[r²SCAN] LiC12 (P6/mmm): electronic density of states near the Fermi level (within about 0.4 eV) = 0.122 states/eV per atom
[MACE-MPA-0 (machine-learned potential)] Li₂NbBiSe₆ (R3̄, #148): ΔHf = -0.53 eV per atom
[MACE-MPA-0+D3(BJ) (machine-learned potential)] In₂Ga₂NAs₃ (Pm, #6): ΔHf = -0.12 eV per atom
[LDA] Cr₃MnS₄ (P2/m, #10) (remark: not the ground state): electronic density of states near the Fermi level (within about 0.2 eV) = 0.970 states/eV per atom, spin polarization around the Fermi energy = -7.66 %, highest spin moment of any atom = 2.273 μB
[PBEsol] ZrSiO4 (P-4m2): calculated density = 5.067 g/cc, average nearest-neighbor distance ⟨dNN⟩ = 1.887 Å, a = 3.324 Å, unit-cell parameter c = 5.437 Å, mean Si-site bond distance (CN = 4) = 1.822 Å [measured: ZrSiO4 (zircon, I41/amd): density 4670 kg/m³]
[MACE-MPA-0 (machine-learned potential)] CoIrAl₅ (Cm, #8): ΔHf = -0.36 eV per atom
[GFN1-xTB (tight binding)] ordered Si₀.₃₇₅Ge₀.₆₂₅ (P4̄3m, #215), -0.5% biaxial strain in the (001) plane (remark: without LO-TO splitting): highest Γ-point phonon frequency = 330 1/cm
[r²SCAN] V2AlC MAX phase (P63/mmc), +2.4% uniaxial strain along [11-20], other dimensions held: average nearest-neighbor distance ⟨dNN⟩ = 2.193 Å, shortest Al–neighbor distance in the first coordination shell = 2.742 Å, longest center-to-vertex distance in the Al coordination polyhedron = 2.955 Å
[WC] ordered RuGe₀.₅Si₀.₅ (P2₁, #4), -2.25% uniaxial strain along [010]: E(ε) − E(0) = 4.099 meV/atom, applied uniaxial stress (σ > 0 for tension) = -4.263 GPa
[PBE] rock-salt lanthanum monoselenide: volume per atom = 28.4 Å^3/atom [measured: volume 27.65 Å³/atom (diffraction)]
[rev-vdW-DF2] InB2As3 (Fmm2): calculated band gap = 0.00 eV
[PBE+D3(BJ)] VOClBr (Imm2): calculated density = 3.877 g/cc, average nearest-neighbor distance ⟨dNN⟩ = 2.133 Å, a = 3.547 Å, b lattice parameter = 3.598 Å, unit-cell parameter c = 12.23 Å, mean O-site bond distance (CN = 2) = 1.799 Å